According to r2SCAN with its own U and V, Ag2MoI4O14 in C2/c (on the r2SCAN structure) has a theoretical energy band gap of 2.47 eV.

At the r2SCAN+D3 level, PbFeO(BO3) in Pnma shows a theoretical energy band gap of 1.55 eV.

According to DFT-PBE, orthorhombic Ru-Ga compound RuGa<sub>2</sub> in Fddd, #70 has a theoretical energy band gap of 0.11 eV. When it is measured, the band gap is 0.42 eV (thermal gap).

At the B3LYP level, monoclinic cadmium tetraphosphide in P2<sub>1</sub>/c, #14 (structure from r2SCAN relaxation) shows a theoretical energy band gap of 1.55 eV. Experimentally, it has a band gap of 0.91 eV.